Computed values

CaAgCuSi2, slab model of the (100) surface, about 8 Å thick, with cadmium in place of the outermost silver by r²SCAN => workfunction 4.03 eV
Ra2Sn (Fm-3m) by r2SCAN+SOC => calculated band-gap energy 0.16 eV
wurtzite zinc monosulfide by HSE06 => calculated max. energy gap near EF 3.451 eV, calculated HOMO-LUMO gap 3.451 eV; vs experimental value: band gap = 3.91 eV (2H, 2 K, gap at Gamma)
GeSi6C (No. 160) by HSE06 => density of states N(E) averaged over approximately EF ± 0.4 eV 0.027 states/eV per atom
ScRh6As4 (No. 187), antimony substituting for arsenic (9-fold site), 1 out of 12 by OFR2 => density of states N(E) averaged over approximately EF ± 0.4 eV 0.539 states/eV per atom
WRu2 (No. 141) by r2SCAN+rVV10 => density of states N(E) averaged over approximately EF ± 0.4 eV 0.750 states/eV per atom
ilmenite-type ZnSiO3 (R-3) by PBEsol => bulk modulus B0 207 GPa; vs experimental value: bulk modulus = 216 GPa (powder, static compression to 12 GPa)
(11-20) ZnReF6 surface (No. 148), slab thickness = 10.3 Å by r²SCAN => electron affinity χ 4.71 eV